CaTiSiO5 (space group C2/c) was studied in r2SCAN+D3, where its isotropic shear modulus equals 73.7 GPa, its isotropic Young's modulus equals 188 GPa, its isotropic Poisson's ratio equals 0.275, its elastic constant C11 equals 218 GPa, its elastic constant C12 equals 82.0 GPa and its elastic constant C13 equals 66.5 GPa.
Within DFT-PBEsol, KIO4 (space group I41/a) is found to have an energy of formation of -0.74 eV per atom. Experiment gives it a formation enthalpy of -0.807 eV/atom (298 K).
AlTi4N3 (space group P63/mmc) was studied in optB86b-vdW, where its elastic constant C33 equals 376 GPa, its elastic constant C44 equals 164 GPa and its elastic constant C66 equals 156 GPa.
Within r2SCAN+rVV10, corrected for spin-orbit coupling, rhombohedral BiI3 is found to have a theoretical band gap of 1.50 eV. In experiments on it, the optical gap is 1.81 eV (298 K, absorption edge, 200 um thick, optical transmission).
tetragonal RhSn2 (space group I4/mcm, #140) was studied in DFT-HSE06, where its energy of formation equals -0.52 eV per atom.
NbNi3 (space group Pmmn) was studied in DFT-PBE, where its volume equals 12.4 Å³ per atom. When it is measured, the volume is 12.32 Å³/atom (diffraction).
Within BEEF-vdW, tetragonal CeRhIn5 (space group P4/mmm, #123) is found to have a spin moment of Ce of 0.99 μB. Measurements on it find an ordered moment of 0.59 μB (tetragonal HoCoGa5-type, single crystal, for Ce, neutron diffraction refinement).
Sr4V2O4(Se2O5)(SeO3)4 (space group Fdd2) was studied in r2SCAN0, where its theoretical least direct gap equals 5.24 eV. In experiments on it, the band gap is 2.66 eV (powder, UV-vis diffuse reflectance).
monoclinic Pb2VO2(SeO3)2Cl (space group P2_1, #4) was studied in PBE+D3 (remark: D3 may have made this false), where its lattice constant a equals 8.420 Å, its lattice constant b equals 5.334 Å, its lattice constant c equals 10.717 Å and its cell angle β equals 111.47 degrees. In experiments on it, a = 8.333, b = 5.317, c = 10.71 Å (single crystal, 293 K, single-crystal X-ray diffraction, on the paper's own axes).
double perovskite La2MgTiO6 was studied in DFT-r2SCAN (remark: of the electrons alone, at long wavelengths), where its refractive index equals 2.19 and its birefringence equals 0.0326.
Ag8GeS6 (space group Pna21) was studied in PBE0, where its theoretical band gap equals 2.19 eV. When Ag8GeS6 (Pna21) is measured, the band gap is 1.4 eV (single crystal).
Within vdW-DF2, Cs2ZnGe3Te8 (space group P212121) is found to have a volume of 41.5 Å³ per atom. Measurements on Cs2ZnGe3Te8 (P212121) find a volume of 35.86 Å³/atom (293 K, diffraction).
Within DFT (LDA), beta-Ga2Se3 (space group Cc) is found to have a theoretical band gap of 1.06 eV. In the lab, it shows a band gap of 1.98 eV (β, 300 K, electrical).
Within DFT-PBEsol, eta-AuSn4 (space group Ccce) is found to have a lattice constant a of 6.525 Å, a lattice constant b of 11.712 Å and a lattice constant c of 6.509 Å. Experiment gives it a = 6.547, b = 11.757, c = 6.496 Å (X-ray diffraction, on the paper's own axes).
Within OFR2, Cr23C6 (space group Fm-3m) is found to have a lattice constant a of 10.467 Å. In the lab, it shows a = 10.66 Å (face-centred cubic).
monoclinic Tl2Hg3Te4 (space group C2/c, #15) (on the r2SCAN+rVV10 structure) was studied in PBE0, where its theoretical least direct gap equals 1.91 eV. As measured, it has an optical gap of 0.9 eV (at an unstated temperature).
hexagonal Mn3Sn (space group P6_3/mmc, #194) was studied in PBE+D3, where its lattice constant a equals 5.427 Å and its lattice constant c equals 4.332 Å. As measured, it has a = 5.665, c = 4.533 Å (Ni3Sn (D0_19) type, Mn-saturated at 490-640 C, X-ray diffraction).
tetragonal RuIn3 (space group P4_2/mnm, #136) was studied in AM05, where its lattice constant a equals 6.976 Å and its lattice constant c equals 7.231 Å. When it is measured, a = 7.003, c = 7.247 Å (diffraction).
Within r2SCAN0, orthorhombic Th2Se5 (space group Pbcn, #60) is found to have an energy of formation of -1.91 eV per atom.
Within r2SCAN0, θ-CuAl2 is found to have an energy of formation of -0.17 eV per atom. Experimentally, it has a formation enthalpy of -9.75 kcal/mol (298 K).
Within r2SCAN+D4, monoclinic LiNb3O8 (space group P2_1/c, #14) is found to have a volume of 11.4 Å³ per atom. Experiment gives LiNb3O8 (P21/c) a volume of 11.39 Å³/atom (diffraction).
Within rVV10, delafossite PdCrO2 is found to have a bulk modulus of 169 GPa.
cubic FeV2O4 (space group Fd-3m, #227) was studied in B3LYP, where its theoretical least direct gap equals 2.33 eV.
Within DFT (LDA), wurtzite BeO (remark: the highest of several in any direction) is found to have a LO phonon at Γ of 1108 cm⁻¹. Experiment gives it a zone-centre LO phonon of 1085 cm⁻¹ (wurtzite, single crystal, A1).